We ran HSEsol on β-HgS (+0.5% uniaxial strain along [001]) and found that its cell volume per atom is 25.2 Å^3/atom. Measurements on unstrained HgS (F-43m) find a volume of 25.05 Å³/atom (diffraction).
When Au2CdTi (space group Fm-3m) is calculated with PET-OMat-S (machine-learned potential), the lowest Γ-point phonon frequency excluding acoustic modes (imaginary reported as negative) is 80.69 cm^-1.
When La2LuScO6 (space group P21/c) is calculated with WC (remark: doubtful: it includes the strain energy of another functional's geometry), the E_form is -3.76 eV/atom.
We ran DFT (LDA) on B12CSi (space group R3m) (remark: doubtful: it includes the strain energy of another functional's geometry) and found that its B6C–B6Si mixing energy (R-3m endmembers as reference) is -21.91 meV per atom.
When F4MoN2 (space group P-1) (at 1 GPa) is calculated with PBEsol+DMFT, the largest screened d-shell local moment in the paramagnetic phase is 1.881 μ_B and the maximum instantaneous local moment of a d shell is 2.107 μ_B.
We ran r2SCAN+D3(BJ) on MgCdZn2S4 (space group P3m1) and found that its reciprocal of the direction-averaged inverse hole effective mass is 0.604 m0.
When La2Pd3RhTi4 (space group Amm2) is calculated with DFT-r2SCAN, the density is 7.192 g/cm^3, the average distance from each atom to its closest neighbor is 2.695 Å, the unit-cell edge length a is 6.245 Å, the cell parameter along the b axis is 6.227 Å, the lattice parameter c is 10.58 Å and the average distance between Rh and its 5 nearest neighbours is 2.539 Å.
When CuSr (space group Cmcm) is calculated with DFT-PBEsol, the cell volume per atom is 27.0 Å^3/atom.
We ran DFT-r2SCAN on MgIn2SeSTe2 (space group P1) and found that its mean electronic dielectric constant ε∞ is 6.412 and its static refractive index n(0) averaged over directions is 2.532.
We ran DFT-HSE06 on HgS4TeZn4 (space group P1) and found that its calculated band-gap energy is 2.31 eV.
When CGe3Pb4 (space group P-4m2) (+1.5% biaxial strain in the (001) plane) is calculated with DFT-r2SCAN, the perpendicular strain ε⊥ along the (001) normal is -1.680 %.
When MoSnTi2 (space group Ama2) is calculated with AM05 (remark: doubtful: it includes the strain energy of another functional's geometry), the E_form is -0.29 eV/atom.
When cubic antiperovskite HNa3Te is calculated with PET-OMat-S (machine-learned potential), the cell volume per atom is 21.6 Å^3/atom.
We ran PET-OMAD-S (machine-learned potential) on Al2Ga4N3P3 (space group P3m1) (remark: without LO-TO splitting) and found that its top zone-centre optical mode is 684 cm^-1.
When CN4TaV4 (space group P3m1) is calculated with DFT-HSE06, the calculated band-gap energy is 0.00 eV.
We ran DFT-HSE06 on Ca6S5Te (space group C2/m) and found that its E_form is -2.21 eV/atom.
When Al4Ir2Pt (space group R-3m) is calculated with DFT-HSE06, the calculated band-gap energy is 0.00 eV.
We ran DFT-PBEsol on CuGaScTi (space group P4mm) and found that its density of states N(E) averaged over approximately EF ± 0.2 eV is 0.990 states/eV per atom, its Fermi velocity averaged over the Fermi surface is 1.771 10⁵ m/s, its Hill-averaged shear modulus GH is 39.80 GPa, its E_VRH is 106.6 GPa, its c11 is 135.1 GPa and its c12 is 84.72 GPa.
When delta-AuSn (space group P63/mmc) (+2.4% biaxial strain in the (0001) plane) is calculated with PET-OMat-S (machine-learned potential), the elastic strain energy is 8.473 meV per atom and the mean biaxial stress (tension positive) is 2.391 GPa.
We ran DFT-HSE06 on SnTe (space group P63mc) and found that its calculated band-gap energy is 0.00 eV. Experimentally, SnTe (rock salt) has a band gap of 0.18 eV (300 K, direct).
When FrInTe2 (space group P63/mmc) (on the lattice of FrLuTe2) is calculated with MS0, the calculated Eg (direct) is 0.887 eV.
When BaGa2GeMn (space group P4/mmm) is calculated with AM05, the E_form is -0.38 eV/atom.
When AlGaTe3 (space group R32) is calculated with DFT-r2SCAN, the bulk modulus B0 is 55 GPa.
When KVBr5Cl (space group Imm2) is calculated with SCAN (remark: doubtful: it includes the strain energy of another functional's geometry), the E_form is -1.23 eV/atom.
We ran SevenNet-0 (machine-learned potential) on B2CaPt6 (space group P6/mmm) and found that its cell volume per atom is 16.8 Å^3/atom.
We ran r2SCAN+rVV10 on HfSn2Ti (space group P4/mmm) and found that its density of states N(E) averaged over approximately EF ± 0.2 eV is 0.499 states/eV per atom and its Fermi velocity averaged over the Fermi surface is 4.801 10⁵ m/s.
When Cd3STe3Zn (space group R3m) (+3% biaxial strain in the (11-20) plane) is calculated with r2SCAN+D3(BJ), the elastic strain energy is 13.69 meV per atom and the mean biaxial stress (tension positive) is 2.380 GPa.
We ran N12 on GeO4Zr (space group Cmmm) and found that its reciprocal of the direction-averaged inverse hole effective mass is 1.830 m0, its Hill-averaged shear modulus GH is 111.7 GPa, its E_VRH is 286.6 GPa, its νH is 0.283 and its longitudinal wave velocity of the polycrystalline aggregate is 7.999 km/s.
When SnZnZr2 (space group I4/mmm) is calculated with DFT-r2SCAN, the bulk resistivity at room temperature is 23.7 μΩ cm.
When Ru3SiZn2 (space group P2/m) is calculated with HSEsol, the cell volume per atom is 12.7 Å^3/atom.
We ran HISS on GaH4Rb (space group F-43m) and found that its calculated Eg (direct) is 6.565 eV.
We ran DFT-HSE06 on BaCu2GeSe4 (space group I222) (+0.75% biaxial strain in the (001) plane) and found that its calculated band-gap energy is 1.30 eV. In experiments on unstrained BaCu2GeSe4 (trigonal, P31), the band gap is 1.88 eV (single crystal).